compound, symmetry, case, theory, result, measured
CsKPdH₂, "I4mm, no. 107", -, HSE06, calculated minimum vertical band gap 2.013 eV, -
MgTiAu₄, "Cmmm, no. 65", "(010) face, 17.2 Å film", PBEsol, specific surface energy 1.74 J m⁻², -
InGa3N4, I-42m, "(100) surface, 11.6 Å film", PBEsol, calculated minimum vertical band gap 0.764 eV, "InGa3N4 (alloy, P63mc): band gap = 2.55 eV (film, 105 nm, 295 K, optical transmission)"
Cr3C2, Cmcm, -, AM05, "near-Fermi-level density of states (DOS, window half-width ≈ 0.4 eV) 0.784 states/eV per atom", -